Sn4CGe3 [Amm2] / DFT-PBEsol / mean atomic volume: 25.3 Å³/atom
LiO [P42/mnm], -3% biaxial strain in the (001) plane / DFT-PBEsol / mean atomic volume: 9.3 Å³/atom; vs experiment: unstrained LiO (P63/mmc): volume = 8.37 Å³/atom (diffraction)
TiMoCN [P-3m1] / DFT-PBEsol (remark: without LO-TO splitting) / highest-frequency Γ mode without LO–TO splitting: 720 cm^-1
HfSSe [P3m1] / r²SCAN+D3(BJ) / computed lowest direct band-gap energy E_dir: 1.946 eV
PtSb2 [Fm-3m] / HSE03 / computed electronic band gap: 0.00 eV; vs experiment: PtSb2 (phase not stated): band gap = 0.11 eV (single crystal, 120 to 300 K, thermal gap, intrinsic region, resistivity vs temperature)
RhCuTe4 [P2/m], +1.6% uniaxial strain along [100] / DFT-r2SCAN / mean atomic volume: 26.1 Å³/atom
La4Ni2Zn2BC [I4/mmm] / DFT-PBEsol / computed electronic band gap: 0.00 eV
ScTiZn [P4/nmm] / PET-OMAD-S (machine-learned potential) / mean atomic volume: 17.8 Å³/atom